DFT results

PET-OMat-S (machine-learned potential) run on N8 Pb3 Si3 (space group C2) finished: G_VRH = 57.40 GPa, Young's modulus E in the Hill approximation = 149.8 GPa, Poisson's ratio (Voigt–Reuss–Hill average) = 0.305, longitudinal sound speed in the polycrystalline material = 5.321 km s⁻¹, polycrystalline transverse sound velocity = 2.818 km s⁻¹, Θ_D (elastic) = 394.6 K
DFT-PBE run on Ni1 Se1 Sn1 (space group P213) finished: density of states within about 0.4 eV of the Fermi energy = 0.369 states/eV per atom
GW (G0W0@PBE) run on rock-salt PbSe, R3m before relaxation finished: calculated band gap = 0.67 eV; vs experiment: band gap = 0.27 eV (halite)
DFT-r2SCAN run on C1 Si7 (space group Amm2) finished: longest C bond length in the first coordination shell = 2.134 Å
DFT-PBEsol run on Ge2 Se3 Sn1 (space group P-3m1) finished: ρ_calc = 6.018 g cm⁻³, avg. NN distance r_NN = 2.822 Å, a-axis lattice constant = 4.018 Å, length of lattice vector c = 9.884 Å, average Se-site bond length (6 nearest neighbors) = 2.847 Å
SevenNet-l3i5 (machine-learned potential) run on O10 P1 Ta1 V2 (space group P4) finished: V/N = 13.0 A^3/atom
PBE+D3(BJ) run on Mo1 O4 W1 (space group P-3m1) finished: compression modulus = 106 GPa
AM05 run on C1 N2 Ta3 (space group Amm2) finished: density of states within about 0.2 eV of the Fermi energy = 0.220 states/eV per atom
B3LYP run on Al4 As3 P1 (space group Amm2) finished: calculated direct band gap = 2.752 eV
DFT (LDA) run on Re3Se5S, sheet (remark: doubtful) finished: work function = 4.67 eV
DFT-PBE run on As1 B6 (space group R-3m) finished: ΔE_f = -0.17 eV per atom
DFT-PBEsol run on B1 Co1 (space group Cmcm) finished: electronic DOS g(E_F) = 0.346 states/eV per atom, avg. Fermi velocity v_F = 3.202 10⁵ m/s
PET-OMat-S (machine-learned potential) run on As1 Ga2 In1 P2 (space group P3m1) finished: elastic constant C44 = 33.61 GPa, Poisson's ratio (Voigt–Reuss–Hill average) = 0.254, estimated Vickers hardness (empirical correlation) = 5.644 GPa, longitudinal sound speed in the polycrystalline material = 4.981 km s⁻¹, polycrystalline transverse sound velocity = 2.859 km s⁻¹, Θ_D (elastic) = 329.3 K
PET-OMat-S (machine-learned potential) run on cubic diamond (C), -0.5% isotropic strain within the (111) plane finished: lowest zone-centre optic mode frequency (negative when imaginary) = 1248 cm-1
PBE+U run on Fe1 Ge1 Ni1 O4 (space group Pnma) finished: maximum site-projected spin moment = 3.750 μ_B
DFT-PBEsol run on Al1 N4 Sc1 Y2 (space group R-3m), R3m configuration, 40% heteroatomic pairs finished: calculated band gap = 0.17 eV
PW91 run on rock-salt AgBr (space group Fm-3m), -1% isotropic strain within the (111) plane (remark: without LO-TO splitting) finished: highest phonon wavenumber at q = 0 (without LO–TO splitting) = 76 cm-1; vs experiment: unstrained AgBr (Fm-3m): highest zone-centre phonon = 85 cm⁻¹ (25 K, far-infrared reflection)
rev-vdW-DF2 run on SnSi2CGe2 (space group I-4m2), -0.8% biaxial strain in the (001) plane (remark: doubtful) finished: density of states within about 0.2 eV of the Fermi energy = 0.314 states/eV per atom
DFT-r2SCAN run on orthorhombic Ba2LaCu3O7, -1.5% isotropic strain within the (001) plane finished: longest Ba bond length in the first coordination shell = 2.964 Å, out-of-plane strain ε_⊥ for the (001) orientation = 1.273 %
DFT-PBE run on Au1 In1 Sb2 (space group P-4m2) finished: density of states within about 0.2 eV of the Fermi energy = 0.492 states/eV per atom, avg. Fermi velocity v_F = 6.863 10⁵ m/s
PBEsol+D3 run on wurtzite CdTe finished: calculated direct band gap = 0.907 eV; vs experiment: CdTe (P63mc): band gap = 1.47 eV (film, UV-Vis absorption)
revPBE run on norsethite BaMgC2O6 (space group R-3m), R-3m before relaxation finished: calculated direct band gap = 4.184 eV
DFT (LDA) run on Ge1 Hf1 N8 Si2 Sn2 (space group Pm), +1.6% isotropic strain within the (001) plane finished: E(ε) − E(0) = 5.018 meV/atom, mean in-plane stress (negative in compression) = 3.725 GPa
SevenNet-0+D3(BJ) (machine-learned potential) run on BaAl2HfO6 (space group R32) finished: V/N = 10.8 A^3/atom